Crystal & Space group & Case & Functional & Remark & Result & measured \\
\hline
hexagonal K-Ni-In compound KNi$_{2}$In$_{9}$ & P6/mmm & biaxially strained by -2% in the (11$\bar{2}$0) plane & DFT (PBEsol) & - & density of states N(E) averaged over approximately E$_{F}$ ± 0.4 eV 0.351 states/eV per atom; strain energy per atom 5.550 meV/atom; half-trace of the in-plane stress tensor (compression negative) -1.781 GPa & - \\
orthorhombic Mn-Fe-Pt-Pd compound MnFe$_{2}$PtPd$_{8}$ & Pmm2 & - & r2SCAN meta-GGA & - & density of states N(E) averaged over approximately E$_{F}$ ± 0.4 eV 0.602 states/eV per atom; spin polarization near E$_{F}$ -32.28 %; maximum spin magnetic moment on a single atom 4.085 μ_B & - \\
rhombohedral Na$_{2}$Mn$_{3}$VO$_{8}$ (sodium manganese vanadium oxide) & R$\bar{3}$m & - & DFT (PBEsol) & - & density of states N(E) averaged over approximately E$_{F}$ ± 0.4 eV 0.505 states/eV per atom; spin polarization near E$_{F}$ 3.02 %; maximum spin magnetic moment on a single atom 2.714 μ_B & - \\
Ti2Mo2SeTe7 & P3m1 & - & rSCAN & - & density of states N(E) averaged over approximately E$_{F}$ ± 0.4 eV 0.372 states/eV per atom & - \\
Hf2CN & C2/m & R-3m order & PW91 & - & density of states N(E) averaged over approximately E$_{F}$ ± 0.4 eV 0.232 states/eV per atom & - \\
Sr3Ru2O7 & I4/mmm & - & r2SCAN meta-GGA & - & density of states N(E) averaged over approximately E$_{F}$ ± 0.4 eV 0.236 states/eV per atom; spin polarization near E$_{F}$ -73.63 %; maximum spin magnetic moment on a single atom 1.489 μ_B & - \\
Pt2SSe3 & P-3m1 & P-3m1 order with 25% unlike pairs & DFT (PBE) & - & density of states N(E) averaged over approximately E$_{F}$ ± 0.4 eV 0.232 states/eV per atom & - \\
hexagonal Mg-Mn-Sn compound MgMn$_{6}$Sn$_{6}$ & P6/mmm & - & DFT (PBE) & - & density of states N(E) averaged over approximately E$_{F}$ ± 0.4 eV 0.601 states/eV per atom; spin polarization near E$_{F}$ -29.58 %; maximum spin magnetic moment on a single atom 2.451 μ_B & ordered moment = 2.32 μB (powder, for Mn, 2 K, neutron diffraction) \\
α-gallium & - & - & DFT (PBEsol) & - & density of states N(E) averaged over approximately E$_{F}$ ± 0.4 eV 0.219 states/eV per atom & - \\
tetragonal Nb$_{3}$P (niobium phosphide) & I$\bar{4}$2m & pressurized to 20 GPa & r2SCAN meta-GGA & doubtful: the average over energy may be far from the value at the Fermi level itself, and can even change the other way & density of states N(E) averaged over approximately E$_{F}$ ± 0.4 eV 0.744 states/eV per atom & - \\
Hf2Ti5N7 & C2/m & C2/m order with 48% unlike pairs & r2SCAN meta-GGA & - & density of states N(E) averaged over approximately E$_{F}$ ± 0.4 eV 0.416 states/eV per atom; energy per atom referenced to the C2/m-ordered phase with 52% unlike pairs -1.736 meV/atom & - \\
orthorhombic HfTiV$_{2}$O$_{8}$ (hafnium titanium vanadium oxide) & Imm2 & biaxially strained by +1.6% in the (001) plane & PBE+rVV10L & - & density of states N(E) averaged over approximately E$_{F}$ ± 0.4 eV 0.345 states/eV per atom; spin polarization near E$_{F}$ 89.24 %; maximum spin magnetic moment on a single atom 1.000 μ_B & - \\